Compound  Space group  System  lab value  Method  Calculated band gap [eV]
hexagonal AlBNAs  P-6m2  at the lattice parameters of GaBNAs  -  PBEsol+D3(BJ)  0.7
ReO3-type WO3  -  uniaxial [111] strain of -1.5%  unstrained WO3 (P21/c): band gap = 2.7 eV (indirect)  GW (G0W0 from PBE)  0.9
monoclinic SnGeSb4Te8  P2/m  uniaxial [100] strain of +0.75%  -  HSE06@PBE  0.3
monoclinic Sc2Sb2Se3Te3  Cm  -  -  WC  0.8
trigonal Sn3Ge5Si4  P3m1  -  -  HSE06  0.0
hexagonal MnRh3B2C2  P-6m2  uniaxially strained by +2.4% along [0001], zero transverse strain  -  LDA  0.0
tetragonal Zr3SiO8  P4/mmm  at the lattice parameters of Zr3TiO8  -  HSEsol  1.6
alpha-Ti  -  uniaxially strained by +1.5% along [1-100], zero transverse strain  unstrained Ti (P63/mmc): band gap = 0 eV (a metal, no gap)  WC  0.0
sphalerite-type CdTe  -  uniaxial [001] strain of +0.5%  unstrained CdTe (F-43m): band gap = 1.44 eV (298 K)  HSE06  1.2
CdO  F-43m  -  CdO (Fm-3m): optical gap = 2.5 eV  HSE06  1.0
cubic KF  Fm-3m  -  band gap = 10.7 eV (rocksalt)  PBE  6.3
tetragonal BaPbSn2O6  P4/mmm  -  -  TPSS  1.4